## monoclinic SrPbTa<sub>2</sub>O<sub>7</sub> (C2)
WC results
calculated band gap: 2.99 eV

## Ba2SrMgSi2 (Pmc21)
optB88-vdW results
remark: doubtful: the gap is so narrow that the bands may be crossed or inverted
calculated band gap: 0.13 eV

## trigonal HfZr<sub>3</sub>Al<sub>2</sub> (P-3m1)
LDA results
calculated band gap: 0.00 eV

## tetragonal RuRhPt<sub>2</sub>Al<sub>4</sub> (P4mm)
PBEsol+DMFT results
calculated band gap: 0.00 eV

## monoclinic Ta<sub>2</sub>Te<sub>3</sub> (C2/m), 2D form, 2-layer stack
HISS results
calculated band gap: 0.00 eV

## cubic BaGe<sub>2</sub> (P4<sub>3</sub>32)
r2SCAN results
calculated band gap: 0.35 eV
measured: BaGe2 (orthorhombic, Pnma): band gap = 1.0 eV

## rhombohedral Mg<sub>2</sub>HgZn<sub>2</sub>Se<sub>5</sub> (R3m)
HSE03 results
calculated band gap: 1.31 eV

## Nb12MoW3 (I4/mmm)
SOGGA results
calculated band gap: 0.00 eV

## tetragonal Ti<sub>2</sub>Pd<sub>3</sub>Ag (1 0 1) (P4/mmm), film 11.0 angstroms in thickness
HSE06 results
calculated band gap: 0.00 eV

## cubic CdO (Pm-3n)
r2SCAN results
calculated band gap: 0.57 eV
measured: CdO (Fm-3m): optical gap = 2.1 eV (mostly optical values, may exceed electronic gap)

## Cs2AgNbS4 (Fddd)
HISS+SOC results
calculated band gap: 3.59 eV

## hexagonal Hf<sub>3</sub>RhPd<sub>2</sub>Al<sub>3</sub> (10-10) (P-62m), film 12.4 angstroms in thickness
HSE06 results
calculated band gap: 0.00 eV

## Y<sub>2</sub>PtSi, thin (001)-oriented layer, thickness ≈ 7 Å, indices referred to the ordered cell
HSE06 results
calculated band gap: 0.00 eV

## orthorhombic CsRbK<sub>2</sub>Lu<sub>4</sub>P<sub>4</sub>O<sub>2</sub> (Amm2)
HSE06 results
calculated band gap: 0.95 eV

## monoclinic CrPS<sub>4</sub> (C2/m)
HSE06 results
calculated band gap: 2.17 eV
measured: optical gap = 1.4 eV (optical absorption edge)

## hexagonal YCuP (11-20) (P-6m2), film 7.8 angstroms in thickness
HISS results
calculated band gap: 0.00 eV

## tetragonal Sc<sub>2</sub>PdAu (1 1 0) (P4/mmm), film 7.0 angstroms in thickness
HISS results
calculated band gap: 0.00 eV

## tetragonal Ti<sub>2</sub>NbAl<sub>5</sub> (1 0 0) (I4/mmm), film 3.9 angstroms in thickness
r2SCAN results
calculated band gap: 0.00 eV

## Zr4CoNi (I422)
PBEsol results
calculated band gap: 0.00 eV

## tetragonal PtPd<sub>3</sub>Ni<sub>4</sub> (1 0 0) (I4/mmm), film 9.4 angstroms in thickness
r2SCAN+rVV10 results
calculated band gap: 0.00 eV

## orthorhombic Ta<sub>2</sub>Ti<sub>3</sub>Nb<sub>4</sub> (Fmmm)
optB88-vdW results
calculated band gap: 0.00 eV

## orthorhombic Pd<sub>6</sub>Au<sub>5</sub>In (0 0 1) (Immm), film 6.2 angstroms in thickness
PBEsol results
calculated band gap: 0.00 eV

## CoIn (P6/mmm)
HSE06 results
calculated band gap: 0.00 eV

## tetragonal SnS (1 0 0) (I4/m), film 11.1 angstroms in thickness
HSE06 results
calculated band gap: 1.92 eV
measured: bulk SnS (alpha-SnS, orthorhombic Pnma): band gap = 1.05 eV

## hexagonal HfTiPd<sub>4</sub>Al<sub>2</sub> (11-20) (P-6m2), film 10.6 angstroms in thickness
HSE06 results
calculated band gap: 0.00 eV

## tetragonal Nb<sub>2</sub>Cu (1 0 1) (I4/mcm), film 7.6 angstroms in thickness
HSE06 results
calculated band gap: 0.00 eV

## orthorhombic HfTi<sub>2</sub>N<sub>2</sub> (0 1 0) (Immm), film 8.2 angstroms in thickness
HSE06 results
calculated band gap: 0.00 eV

## Y4CoAg (C2/c), (100) surface, 8.1 Å film
vdW-DF-C09 results
calculated band gap: 0.00 eV

## trigonal RaCa<sub>2</sub>As<sub>2</sub> (11-20) (P-3m1), film 7.3 angstroms in thickness
HISS results
calculated band gap: 1.27 eV

## orthorhombic TeO<sub>2</sub> (Fdd2)
HSEsol+SOC results
calculated band gap: 4.35 eV
measured: TeO2 (α, P41212): optical gap = 3.75 eV

## rhombohedral Hf<sub>4</sub>Te<sub>3</sub>SeH<sub>4</sub>I<sub>4</sub> (R3m)
HSE06+D3 results
calculated band gap: 2.10 eV

## monoclinic Cd<sub>2</sub>Mn<sub>3</sub>O<sub>8</sub> (1 1 0) (C2/m), film 10.0 angstroms in thickness
HSE06 results
remark: not the ground state
calculated band gap: 2.59 eV